Simulation summary

1. Mg2CdZn3O6 (R3), +2.4% uniaxial strain along [0001]: PET-OMat-S (machine-learned potential) (remark: without LO-TO splitting) ω_max(Γ) 552 cm-1
2. hexagonal PbNi4MgSi2 (P-6m2, No. 187): SevenNet-0 (machine-learned potential) (remark: doubtful: it relaxed to a cell whose proportions differ from the given one's by over 8%; without LO-TO splitting) ω_max(Γ) 372 cm-1
3. tetragonal GaHg4Ni5 (P4/m, No. 83): PET-OMat-S (machine-learned potential) (remark: without LO-TO splitting) ω_max(Γ) 224 cm-1
4. trigonal Al3P2As (P3m1, No. 156), +2.4% equibiaxial strain in (0001), other strain components zero: DFT-PBE (remark: without LO-TO splitting) ω_max(Γ) 410 cm-1
5. monoclinic Ga2InSb3 (Cm, No. 8): PET-MAD-S 1.6+D3(BJ) (machine-learned potential) (remark: without LO-TO splitting) ω_max(Γ) 219 cm-1
6. orthorhombic ordered Sn0.2Ge0.1Si0.7 (Imm2, No. 44): PET-MAD-S 1.6 (machine-learned potential) (remark: without LO-TO splitting) ω_max(Γ) 480 cm-1
7. monoclinic Sn2PbBaO6 (Cm, No. 8): MACE-MPA-0+D3(BJ) (machine-learned potential) (remark: without LO-TO splitting) ω_max(Γ) 663 cm-1
8. cubic BaFCl (F-43m, No. 216), constrained to the SrFCl lattice: PET-OMAD-S (machine-learned potential) (remark: without LO-TO splitting) ω_max(Γ) 265 cm-1
9. CsCl-type CoSi: DFT-PBE (remark: without LO-TO splitting) ω_max(Γ) 265 cm-1; vs experiment: CoSi (P213): highest zone-centre phonon 420 cm⁻¹ (single crystal, infrared reflectivity)
10. trigonal CuAgCl2 (P3m1, No. 156), under 4 GPa: PBE+D4 (remark: doubtful: it relaxed to a cell whose proportions differ from the given one's by over 8%; without LO-TO splitting) ω_max(Γ) 333 cm-1
11. awaruite (Ni3Fe): DFT-PBEsol (remark: without LO-TO splitting) ω_max(Γ) 286 cm-1
12. trigonal ZnCdMgS3 (P3m1, No. 156): DFT-PBE (remark: without LO-TO splitting) ω_max(Γ) 390 cm-1